Simulation summary

formula	symmetry	case	lab value	method	remark	result
Sb$_{4}$TeSe$_{3}$Cl$_{4}$	P3m1	(0001) biaxial strain, ε = -1.6%	-	BEEF-vdW	-	cell volume per atom 32 Å3/atom
Ba2CuNi3P8	P-4m2	-3.6% uniaxial strain along [110]	-	DFT-r2SCAN	-	lattice constant a 6.465 angstrom; c lattice constant 5.891 angstrom; density 5.145 g/cc; mean NN distance 2.359 angstrom; minimum first-shell coordination distance d$_{min}$ of Cu 2.281 angstrom; maximum first-shell Cu–neighbour separation r$_{max}$ 2.281 angstrom
VO	P$\bar{6}$2m	-	VO (Fm-3m): volume 8.57 Å³/atom (diffraction)	DFT-PBEsol	doubtful	cell volume per atom 9 Å3/atom
Ga4AlInN6	Cmmm	-0.8% uniaxial strain along [001]	-	DFT-HSE06	-	theoretical direct band gap 2.644 eV; strain energy 0.553 meV/atom; uniaxial tensile stress (negative in compression) -2.087 GPa
NiCu$_{5}$	R32	-	-	PET-OMat-S (machine-learned potential)	-	E$_{f}$ 0.0 eV/atom
Fe$_{3}$N$_{2}$	I4/mmm	ferromagnetic (110) planes stacked antiferromagnetically	-	DFT-r2SCAN	-	density 6.643 g/cc; mean NN distance 1.930 angstrom
TiCoRhSi	Cmmm	+1% biaxial strain in the (001) plane	-	r2SCAN+rVV10	-	density of states N(E) averaged over approximately E$_{F}$ ± 0.4 eV 0.589 states/eV per atom
SrPbMgH$_{6}$	P3m1	sheared by +2.4% between the [0001] and [1$\bar{1}$00] axes	-	DFT-PBEsol	-	median ħω of optical transitions 4.011 eV; strain energy 0.678 meV/atom; shearing stress 0.781 GPa